DFT results

MACE-MPA-0 (machine-learned potential) run on Bi₂O₂Te (bismuth oxytelluride) in I4/mmm, no. 139 finished: energy of formation = -1.04 eV per atom
GGA-PBE run on h-magnesia finished: energy of formation = -2.65 eV per atom [measured: MgO (Fm-3m): formation enthalpy = -601.7 kJ/mol (298 K, Kubaschewski thermochemical tables)]
MACE-MPA-0 (machine-learned potential) run on Ge2 Hf1 O8 Si1 in Cmmm, no. 65 finished: energy of formation = -2.43 eV per atom
PET-MAD-S 1.6 (machine-learned potential) run on Al2 As1 Ga1 Sb2 in Imm2, no. 44 finished: energy of formation = -0.32 eV per atom
GGA-PBEsol run on ordered TaAs₀.₅P₀.₅ in Imm2, no. 44 finished: energy of formation = -0.81 eV per atom
GGA-PBE run on TiSi (titanium monosilicide) in Cmmm, no. 65 (remark: doubtful: it includes the strain energy of another functional's geometry) finished: energy of formation = -0.52 eV per atom [measured: TiSi (orthorhombic, Pnma): formation enthalpy = -39.2 kcal/mol]
rev-vdW-DF2 run on ordered W₀.₅Mo₀.₅O₃ in Amm2, no. 38, ultrathin sheet, 1-layer finished: energy of formation = -2.11 eV per atom
rSCAN run on Al4 Li9 in P-1, no. 2 (remark: doubtful: it includes the strain energy of another functional's geometry) finished: energy of formation = -0.17 eV per atom
r²SCAN run on Al2 Ga1 In1 N4 in Pm, no. 6 (remark: doubtful: it includes the strain energy of another functional's geometry) finished: energy of formation = -0.92 eV per atom
PET-OMat-S (machine-learned potential) run on Al2 As4 In3 P1 in Cm, no. 8 finished: energy of formation = -0.33 eV per atom
GGA-PBEsol run on Li2FeNi3O8 in R-3m (remark: doubtful) finished: energy of formation = -1.29 eV per atom
r²SCAN run on N6 Nb4 Ta1 V1 in P-6, no. 174 finished: energy of formation = -1.33 eV per atom